Compound & Space group & Case & Method & Average volume per atom [A^3/atom] & lab value \\
\hline
TlAuBi$_2$ & P4/mmm & - & DFT (PBE) & 27.8 & - \\
L12 PtNi$_3$ & Pm$\bar{3}$m & - & WC & 11.8 & - \\
wurtzite zinc telluride & - & +1.5% biaxial strain in the (0001) plane & PET-MAD-S 1.6 (machine-learned potential) & 29.2 & unstrained ZnTe (P63mc): volume 27.59 Å³/atom (diffraction) \\
Ag$_2$CuAl$_2$ & Immm & +1% biaxial strain in the (001) plane & PET-MAD-S 1.6 (machine-learned potential) & 15.7 & - \\
RuNbO$_4$ & Cmmm & -1.2% biaxial strain in the (001) plane & DFT (PBE) & 11.4 & - \\
fcc magnesium metal & - & - & DFT (PBEsol) & 22.6 & Mg (P63/mmc): volume 23.79 Å³/atom (diffraction) \\
In$_2$GaAlSe$_6$ & R3 & - & DFT (PBE) & 24.2 & - \\
KHfPBr$_2$ & P$\bar{6}$m2 & - & DFT (PBE) & 31.7 & - \\
CrO$_2$ (chromium dioxide) & Pbcn & - & DFT (PBEsol) & 9.2 & CrO2 (P42/mnm): volume 9.50 Å³/atom (diffraction) \\
GaIn$_3$Sb$_4$ & Amm2 & - & r2SCAN meta-GGA & 33.6 & - \\
ReSeTe & P$\bar{6}$m2 & - & optB88-vdW & 24.6 & - \\
Sc$_3$GaN$_4$ & R$\bar{3}$m & - & SevenNet-0 (machine-learned potential) & 11.0 & - \\
Hf$_2$Ti$_2$C$_3$N & R3m & - & DFT (PBE) & 11.2 & - \\
TiGe & F$\bar{4}$3m & - & r2SCAN meta-GGA & 24.7 & - \\
ZnPtO$_3$ & Cmcm & at 4 GPa & DFT (PBE) & 10.5 & - \\
In$_3$AlO$_6$ & R3 & +1% biaxial strain in the (11-20) plane & DFT (PBEsol) & 11.7 & - \\
Ga$_3$As$_2$Sb & P3m1 & - & MACE-MPA-0 (machine-learned potential) & 25.7 & - \\
2H-WSe2 & P63/mmc & -0.75% biaxial strain in the (0001) plane & rev-vdW-DF2 & 20.4 & unstrained WSe2 (P63/mmc): volume 20.15 Å³/atom (diffraction) \\
Hf$_3$VCN$_3$ & Amm2 & - & DFT (PBE) & 11.4 & - \\
3R-WS2 & R3m & -2.25% biaxial strain in the (0001) plane & GFN1-xTB (tight binding) & 16.3 & unstrained WS2 (R3m): volume 17.74 Å³/atom (diffraction) \\
CSi$_4$ & Imma & - & DFT (PBE) & 15.9 & - \\
CsRbFCl & P4mm & +1% uniaxial strain along [110] & SevenNet-l3i5 (machine-learned potential) & 35.8 & - \\
rutile magnesium fluoride & - & - & DFT (PBE) & 11.4 & volume 10.87 Å³/atom (diffraction) \\
Pb$_2$SeTe & P3m1 & - & DFT (PBEsol) & 38.6 & - \\